Compound	Space group	Case	expt.	Theory	Remark	Result
orthorhombic FeNiNa2F7	Imma	substitutional In impurity at the Ni site (In_Ni), substituted fraction x = 1/4	-	HSEsol	not the ground state	calculated maximum gap around the Fermi energy 3.087 eV; calculated HOMO-LUMO gap 0.000 eV; total magnetic moment per cell 25 μB; max. atomic spin moment m_s 4.123 μB
La3Cu3Bi4	I-43d	Sb substituting for Bi, 1 in 16	-	hybrid DFT (HSE06)	-	calculated maximum gap around the Fermi energy 0.532 eV; calculated HOMO-LUMO gap 0.532 eV
LiNbO3-type magnesium titanium trioxide	-	substitutional Mn impurity at the Ti site (Mn_Ti), 12.5% Mn doping	undoped MgTiO3 (geikielite, R-3): band gap 3.7 eV	r²SCAN+rVV10	-	calculated maximum gap around the Fermi energy 2.482 eV; calculated HOMO-LUMO gap 2.482 eV
rhombohedral SnSrF6	R-3	neutral vacancy on the F sublattice (V_F), simulation box of 32 atoms	-	DFT (r2SCAN)	-	calculated maximum gap around the Fermi energy 3.225 eV; calculated HOMO-LUMO gap 1.321 eV
tetragonal lead(II) titanate	P4mm	-	-	HSEsol	-	calculated maximum gap around the Fermi energy 2.909 eV; calculated HOMO-LUMO gap 2.909 eV
CrPS4	C2/m	Sb substituting for P, 1 in 6	undoped CrPS4 (C2/m): optical gap 1.4 eV (optical absorption edge)	DD-RSH-CAM	-	calculated maximum gap around the Fermi energy 2.176 eV; calculated HOMO-LUMO gap 2.176 eV; total magnetic moment per cell 18 μB; max. atomic spin moment m_s 3.025 μB
orthorhombic Pb8SSe6Te	Cmmm	-	-	hybrid DFT (HSE06)	-	calculated maximum gap around the Fermi energy 0.754 eV; calculated HOMO-LUMO gap 0.754 eV
trigonal In2Zn3Se6	P3m1	-	-	HSE06+D3(BJ)	-	calculated maximum gap around the Fermi energy 0.372 eV; calculated HOMO-LUMO gap 0.372 eV
HfO2	P42/nmc	W substituting for Hf, 12.5% W	undoped HfO2 (phase not stated): band gap 5.65 eV (indirect)	r²SCAN+rVV10	doubtful	calculated maximum gap around the Fermi energy 2.557 eV
monoclinic Ti3HfO8	Cm	-	-	r²SCAN+rVV10	-	calculated maximum gap around the Fermi energy 2.671 eV; calculated HOMO-LUMO gap 2.671 eV
orthorhombic TlGeI3	Pnma	substitutional Pb impurity at the Tl site (Pb_Tl), substituted fraction x = 1/8	-	DFT-LDA	-	calculated maximum gap around the Fermi energy 1.542 eV; calculated HOMO-LUMO gap 0.000 eV
wurtzite zinc telluride	-	substitutional Fe impurity at the Zn site (Fe_Zn), 5.56% Fe doping	ZnTe (P63mc): band gap 2.3 eV (nanostructure, micro-photoluminescence of single nanowires at room temperature)	DFT (PBEsol)	-	calculated maximum gap around the Fermi energy 0.377 eV; calculated HOMO-LUMO gap 0.000 eV
rhombohedral magnesium telluride	R3m	substitutional Ca impurity at the Mg site (Ca_Mg) (site 1 of 3), substituted fraction x = 1/21	undoped MgTe (F-43m): band gap 3.67 eV (2 K)	SCAN+rVV10	-	calculated maximum gap around the Fermi energy 2.984 eV; calculated HOMO-LUMO gap 2.984 eV
chalcopyrite copper gallium ditelluride	-	substitutional Li impurity at the Cu site (Li_Cu), substituted fraction x = 1/8	undoped CuGaTe2 (chalcopyrite, I-42d): band gap 1.24 eV (direct)	hybrid DFT (HSE06)	-	calculated maximum gap around the Fermi energy 1.405 eV; calculated HOMO-LUMO gap 1.405 eV
21R-SiC	R3m	-	band gap 2.86 eV (21R, exciton energy gap, at 4.2 or 6 K)	r²SCAN0	-	calculated maximum gap around the Fermi energy 3.716 eV; calculated HOMO-LUMO gap 3.716 eV
tetragonal Zn3CdS2Te2	P-4m2	-	-	HISS	-	calculated maximum gap around the Fermi energy 2.248 eV; calculated HOMO-LUMO gap 2.248 eV
tetragonal Ge2SiN4	I-42d	substitutional Al impurity at the Ge site (Al_Ge), 12.5% Al doping	-	hybrid DFT (HSE06)	-	calculated maximum gap around the Fermi energy 3.810 eV; calculated HOMO-LUMO gap 0.000 eV; total magnetic moment per cell 1 μB; max. atomic spin moment m_s 0.099 μB
triclinic HgCd5S4Te2	P1	neutral Hg-on-Te antisite (Hg_Te) (next to 3 Cd and 1 Hg), simulation box of 24 atoms	-	HISS	-	calculated maximum gap around the Fermi energy 0.887 eV; calculated HOMO-LUMO gap 0.887 eV
monoclinic Ga5In3Se6S2	Pm	neutral vacancy on the Se sublattice (V_Se) (site 5 of 6), simulation box of 32 atoms	-	HSE06+D3(BJ)	-	calculated maximum gap around the Fermi energy 1.071 eV; calculated HOMO-LUMO gap 1.071 eV
orthorhombic Pb3SrS4	Cmmm	-	-	hybrid DFT (HSE06)	-	calculated maximum gap around the Fermi energy 1.253 eV; calculated HOMO-LUMO gap 1.253 eV
K2HfPoO6	Fm-3m	Nb substituting for Hf, 1 in 4	-	r²SCAN-L	-	calculated maximum gap around the Fermi energy 1.085 eV; calculated HOMO-LUMO gap 0.000 eV
monoclinic Zn5CdO6	C2/m	neutral vacancy on the O sublattice (V_O) (next to 6 Zn), simulation box of 24 atoms	-	hybrid DFT (HSE06)	-	calculated maximum gap around the Fermi energy 1.271 eV; calculated HOMO-LUMO gap 1.271 eV
LiNbO3-type ZnSnO3	R3c	Cu substituting for Sn, 1 in 8	undoped ZnSnO3 (R3c): band gap 3.4 eV	PBE0	doubtful	calculated maximum gap around the Fermi energy 2.096 eV
monoclinic SnSiGe2	Cm	-	-	r²SCAN0	-	calculated maximum gap around the Fermi energy 1.371 eV; calculated HOMO-LUMO gap 1.371 eV
PbSe	P-3m1	neutral Pb vacancy, 36-atom cell	undoped PbSe (cubic, Fm-3m): band gap 0.28 eV (direct)	mBEEF	-	calculated maximum gap around the Fermi energy 0.434 eV; calculated HOMO-LUMO gap 0.000 eV
triclinic CdSb6S8I4	P-1	neutral S interstitial (S_i), simulation box of 38 atoms	-	hybrid DFT (HSE06)	doubtful: this method may have relaxed the cell to another structure than the given one	calculated maximum gap around the Fermi energy 1.781 eV; calculated HOMO-LUMO gap 1.781 eV
tetragonal AlGa3P2As2	P-4m2	substitutional Sn impurity at the As site (Sn_As), substituted fraction x = 1/8	-	hybrid DFT (HSE06)	-	calculated maximum gap around the Fermi energy 0.875 eV; calculated HOMO-LUMO gap 0.000 eV
RbHgSbSe3	P21/c	-	optical gap 1.7 eV (roughly, at an unstated temperature, by diffuse reflectance)	DFT (r2SCAN)	-	calculated maximum gap around the Fermi energy 1.352 eV; calculated HOMO-LUMO gap 1.352 eV
triclinic Zn5Te2SSe2	P1	substitutional P impurity at the Te site (P_Te) (site 2 of 2), 25% P doping	-	DFT (r2SCAN)	-	calculated maximum gap around the Fermi energy 1.942 eV; calculated HOMO-LUMO gap 0.000 eV
rhombohedral caesium calcium iodide	R-3c	-	-	hybrid DFT (HSE06)	-	calculated maximum gap around the Fermi energy 4.894 eV; calculated HOMO-LUMO gap 4.894 eV
rutile-type zirconium(IV) oxide	-	-	ZrO2 (monoclinic, P21/c): band gap 5.83 eV (direct)	hybrid DFT (HSE06)	-	calculated maximum gap around the Fermi energy 5.222 eV; calculated HOMO-LUMO gap 5.222 eV
tetragonal calcium thioaluminate	I422	-	CaAl2S4 (Fddd): band gap 4.83 eV (single crystal, 13 K, optical absorption)	evGW@r²SCAN	-	calculated maximum gap around the Fermi energy 5.673 eV; calculated HOMO-LUMO gap 5.673 eV